Simulation summary

## Ruddlesden-Popper Ba2SnO4 (I4/mmm), -1% uniaxial strain along [110]
HSE results
V/N: 16.3 Å³ per atom
experiment: unstrained Ba2SnO4 (I4/mmm): volume = 16.17 Å³/atom (diffraction)

## RuNiCu (Imm2)
PET-OMAD-S (machine-learned potential) results
V/N: 11.8 Å³ per atom

## HfTi4N5 (I4/mmm), +1.5% uniaxial strain along [110]
r²SCAN results
V/N: 10.1 Å³ per atom

## trigonal V2MoO6 (P-31m, No. 162), ε_biax = +1.2% in the (0001) plane
GGA-PBEsol results
V/N: 10.1 Å³ per atom

## monoclinic Au5In (P2/m, No. 10)
PET-OMat-S (machine-learned potential) results
remark: doubtful
V/N: 18.6 Å³ per atom

## tetragonal Fe3Co3Ni (I4mm, No. 107), ε_biax = +1.2% in the (110) plane
r²SCAN results
V/N: 11.3 Å³ per atom

## SrV10O15 (Cmce), +1% uniaxial strain along [010]
r²SCAN results
V/N: 10.4 Å³ per atom
experiment: unstrained SrV10O15 (Cmce): volume = 10.29 Å³/atom (diffraction)

## tetragonal ScRhGaAl4 (P4/mmm, No. 123)
PET-OMat-S (machine-learned potential) results
V/N: 17.1 Å³ per atom

## C22H12Te4 (P-1)
r²SCAN+rVV10 results
V/N: 12.7 Å³ per atom

## PdS2F2 (P-1)
rev-vdW-DF2 results
V/N: 18.3 Å³ per atom

## trigonal PdCo6Au2In3 (P3m1, No. 156)
MACE-MPA-0 (machine-learned potential) results
remark: doubtful: it relaxed to a cell whose proportions differ from the given one's by over 8%
V/N: 16.0 Å³ per atom

## orthorhombic In4HgTe3 (Fmmm, No. 69)
PET-OMat-S (machine-learned potential) results
V/N: 31.2 Å³ per atom